Computed values

Within PET-OMAD-S (machine-learned potential), NiAs-type PV is found to have a volume of 12.9 Å³/atom. In experiments on it, the volume is 13.62 Å³/atom (diffraction).